| Crystal | Space group | Case | Theory | Volume per atom [Å³ per atom] | observed |
|---|---|---|---|---|---|
| Ba₂SnTiO₆ | P4/mmm, no. 123 | - | PET-OMat-S (machine-learned potential) | 13.9 | - |
| Zr2Ti3N5 | R-3m | -3% biaxial strain in the (0001) plane | DFT-PBEsol | 10.0 | - |
| GaB₃As₃Sb | Pmm2, no. 25 | - | MACE-MPA-0 (machine-learned potential) | 17.2 | - |
| BiSeCl | Pnma, no. 62 | - | PBE+D3(BJ) | 27.4 | - |
| Se | P3121 | at 1.5 GPa | PBE+D4 | 23.2 | Se (P3121) at ambient pressure: volume 26.10 Å³/atom (diffraction) |
| SnGe₃ | P3m1, no. 156 | - | SevenNet-l3i5 (machine-learned potential) | 26.6 | - |
| Ta₃Mo₂CrN₆ | P3m1, no. 156 | biaxial ε_∥ = -0.5%, (0001) plane | MACE-MPA-0 (machine-learned potential) | 10.2 | - |
| GeSiO4 | P321 | - | PET-MAD-S 1.6+D3(BJ) (machine-learned potential) | 16.3 | - |
| Pt₃Zn₃Sn₂ | Pm, no. 6 | - | DFT-PBEsol | 16.9 | - |
| TiNb₃Ru₈Al₄ | R3̄m, no. 166 | biaxial ε_∥ = +2.4%, (0001) plane | PET-OMat-S (machine-learned potential) | 15.1 | - |
| RuSi₂ | Fm3̄m, no. 225 | - | DFT (LDA) | 14.7 | - |
| cubic K2SnBr6 | Fm-3m | -1.6% biaxial strain in the (001) plane | SevenNet-0 (machine-learned potential) | 34.7 | - |